According to PET-MAD-S 1.6 (machine-learned potential), tetragonal TlMg2Sr (space group P4/mmm, tetragonal) (remark: doubtful: it relaxed to a cell whose proportions differ from the given one's by over 8%) has a second-order elastic constant C44 of 23.90 GPa, a Hill-averaged Poisson ratio of 0.294, a longitudinal acoustic velocity (polycrystalline average) of 3.136 km/s, a polycrystalline shear wave velocity of 1.694 km/s and an elastic Debye temperature θD of 182.7 K.
According to LDA+U, tetragonal NbFeBa2O6 (space group P4/mmm, tetragonal) (remark: not the ground state) has a DOS within ~0.2 eV of EF of 0.048 states/eV per atom, a near-EF spin polarization of 40.46 % and a largest local magnetic moment (spin contribution) of 4.228 μ_B.
According to HSE06, CdZnO2 (space group P3m1) (+2.25% biaxial strain in the (0001) plane, other dimensions held) has a computed Eg^dir of 1.447 eV.
At the PBEsol level, trigonal NiAgCo (space group P3m1, trigonal) (-0.75% uniaxial strain along [0001]) (remark: doubtful) shows an average strain perpendicular to the loading direction of 0.169 %.
At the PBEsol level, rhombohedral FeCdSeTe (space group R3m, rhombohedral) (remark: not the ground state) shows a total magnetic moment per atom of 0.96 μ_B/atom.
At the rev-vdW-DF2 level, orthorhombic PtMo2TiTe8 (space group Pmm2, orthorhombic) shows a mass per unit volume of 7.809 g/cm³, an average nearest-neighbor distance of 2.736 Å, a length of lattice vector a of 3.616 Å, a lattice parameter b of 13.93 Å, a unit-cell parameter c of 6.147 Å and a ⟨d⟩ from the Pt site to its 6 NNs of 2.750 Å.
According to MACE-MPA-0+D3(BJ) (machine-learned potential), Ga6SbAs5 (space group P3m1) has an isotropic shear modulus μ (Hill approximation) of 32.14 GPa, a Young's modulus (Voigt–Reuss–Hill average) of 83.61 GPa, a second-order elastic constant C11 of 111.1 GPa, a second-order elastic constant C12 of 51.32 GPa, a second-order elastic constant C13 of 38.98 GPa and a second-order elastic constant C33 of 150.7 GPa.
At the SevenNet-l3i5 (machine-learned potential) level, tetragonal CuAgCl2 (space group P4/mmm, tetragonal) shows an isotropic shear modulus μ (Hill approximation) of 6.95 GPa, a Young's modulus (Voigt–Reuss–Hill average) of 19.94 GPa, a second-order elastic constant C11 of 60.92 GPa, a second-order elastic constant C12 of 46.85 GPa, a second-order elastic constant C13 of 47.80 GPa and a second-order elastic constant C33 of 59.00 GPa.
According to PBE, MgSnN2 (space group R3m) (at 3 GPa) has a V/N of 14.1 Å^3/atom.
At the PET-OMAD-S+D3(BJ) (machine-learned potential) level, rhombohedral ordered GaSe0.5S0.5 (space group R3m, rhombohedral) (remark: without LO-TO splitting) shows a highest phonon wavenumber at q = 0 (without LO–TO splitting) of 340 cm-1. Experiment gives GaSe0.5S0.5 (alloy, layered hexagonal, P63/mmc) a highest zone-centre phonon of 340 cm⁻¹ (Raman spectroscopy).
At the PET-OMat-S (machine-learned potential) level, tetragonal FeCoN2 (space group P-4m2, tetragonal) (+2.4% biaxial strain in the (001) plane) (remark: without LO-TO splitting) shows a highest phonon wavenumber at q = 0 (without LO–TO splitting) of 601 cm-1.
At the r2SCAN+rVV10 level, orthorhombic CoP4 (space group Immm, orthorhombic) shows a DOS within ~0.2 eV of EF of 0.466 states/eV per atom.
According to PET-OMAD-S (machine-learned potential), tetragonal Zr4CBi4 (space group I4/mmm, tetragonal) (remark: without LO-TO splitting) has a highest phonon wavenumber at q = 0 (without LO–TO splitting) of 349 cm-1.
At the revPBE level, fcc Pt shows a DOS within ~0.2 eV of EF of 1.925 states/eV per atom, an average electron speed at the Fermi level of 3.927 10⁵ m/s, an isotropic shear modulus μ (Hill approximation) of 55.41 GPa, a Young's modulus (Voigt–Reuss–Hill average) of 154.0 GPa, a second-order elastic constant C11 of 287.3 GPa and a second-order elastic constant C12 of 205.1 GPa. In experiments on it, the shear modulus is 64 GPa (approximate, depends on sample preparation), the Young's modulus is 166 GPa (fcc), the C11 is 346.7 GPa (single crystal, 300 K) and the C12 is 250.7 GPa (fcc, 298 K).
According to HSE06@PBE, orthorhombic K2Se5 (space group P2_12_12_1, orthorhombic) has a computed Eg^dir of 1.827 eV.
According to PBEsol, BaSrPb2O6 (space group Imm2) (+4.5% shear strain between [100] and [010]) has a strain energy Es of 3.169 meV per atom and a stress in shear of 1.519 GPa.
According to PBE, LiAuTe (space group Fddd) has a reciprocal of the direction-averaged inverse hole effective mass of 0.584 m_e.
At the PET-OMat-S (machine-learned potential) level, PdAgAuIn (space group P3m1) shows a bulk modulus of 88 GPa.
According to r2SCAN+D3(BJ), trigonal WSnS3Se (space group P3m1, trigonal) (+2% biaxial strain in the (0001) plane) has a length of lattice vector a of 3.470 Å, a unit-cell parameter c of 12.31 Å, a mass per unit volume of 6.179 g/cm³, an average nearest-neighbor distance of 2.540 Å, a minimum first-shell distance around Sn of 2.569 Å and a maximum first-shell bond length around tin of 2.575 Å.
At the PBEsol level, rock salt KCl shows an εs of 5.2. When it is measured, the static permittivity is 4.64 (302.5 K, at 1 MHz).
At the rev-vdW-DF2 level, monoclinic PtSbSe3 (space group C2/m, monoclinic) shows a mass per unit volume of 7.984 g/cm³, an average nearest-neighbor distance of 2.645 Å, a length of lattice vector a of 6.523 Å, a lattice parameter b of 3.764 Å, a unit-cell parameter c of 18.88 Å and an interaxial angle β in the conventional cell of 96.49 deg.
At the LDA level, cubic TiSrO3 (+0.8% biaxial strain in the (001) plane) shows a mass per unit volume of 5.231 g/cm³, an average nearest-neighbor distance of 2.094 Å, a minimum first-shell distance around Sr of 2.735 Å, a maximum first-shell bond length around strontium of 2.752 Å and a strain perpendicular to the (001) plane of -0.448 %. Experiment gives unstrained TiSrO3 (Pm-3m) a density of 5.117 g/cm³ (single crystal).
At the PBE level, a sheet of WMoSe4 shows an average nearest-neighbor distance of 2.543 Å, a z_max − z_min of the atomic positions of 3.348 Å, a length of lattice vector a of 3.320 Å, a lattice parameter b of 5.752 Å and a ⟨d⟩ from the Se site to its 3 NNs of 2.545 Å.
At the PBE+D3(BJ) level, trigonal Sn3S5Se (space group P3m1, trigonal) (-1% uniaxial strain along [11-20]) shows a reciprocal of the direction-averaged inverse hole effective mass of 0.500 m_e, a strain energy Es of 0.829 meV per atom and a uniaxial tensile stress (negative in compression) of -1.136 GPa.